Calculated properties

| formula | space group | system | expt. | method | result |
|---|---|---|---|---|---|
| Ag2InGaTe4 | I-4 | P = 4 GPa | AgGa0.5In0.5Te2 (alloy, I-42d): band gap = 1.14 eV (film, optical absorption) | HSE | theoretical bandgap energy 1.34 eV |
| TiAuZn2 | P4/mmm | - | - | WC | density of states within about 0.2 eV of the Fermi energy 0.931 states/eV per atom; average electron speed at the Fermi level 3.642 10⁵ m/s |